Simulation summary

Crystal & Symmetry & Case & Functional & Result & expt. \\
\hline
HfTi3N4 & C2/m & -2.4% biaxial strain in the (100) plane & DFT (PBEsol) & density of states within about 0.4 eV of the Fermi level 0.381 states/eV per atom; energy relative to the unstrained cell 20.56 meV/atom; mean in-plane stress, positive in tension -13.97 GPa & - \\
monoclinic HfZrN & Pm & -1.5% (001) biaxial strain & optB88-vdW & density of states within about 0.4 eV of the Fermi level 0.486 states/eV per atom & - \\
4H-SiC & P6_3mc & +3% strain along [0001], no Poisson relaxation & GFN1-xTB (tight binding) & hole mass (harmonic mean over directions) 0.994 m_e; energy relative to the unstrained cell 13.70 meV/atom; uniaxial stress, positive in tension 12.66 GPa & unstrained SiC (4H, P63mc): hole mass 1 m_e (300 K) \\
rhombohedral SrTiO3 & R3m & - & DFT (PBEsol) & mean electron mass 0.61 m_e & SrTiO3 (Pm-3m): electron mass 1.5 mₑ (a cyclotron mass, at a low temperature, by quantum oscillations, on electron-doped single crystals) \\
half-Heusler CdCuSb & - & at the lattice parameters of MgCuSb & DFT (PBE) & mean distance to the nearest neighbour 2.707 Å; mean distance from the Cd site to its 4 nearest neighbours 2.707 Å & - \\
InCl3 & - & sheet, at the lattice parameters of InBr3 & r2SCAN meta-GGA & mean electron mass 0.81 m_e & - \\
orthorhombic ordered Ta0.25Nb0.75W & Cmmm & - & r2SCAN meta-GGA & density of states within about 0.2 eV of the Fermi level 0.675 states/eV per atom & - \\
monoclinic Os3NiSb3As5 & Pm & - & PET-OMat-S (machine-learned potential) & volume 19.0 Å³/atom & - \\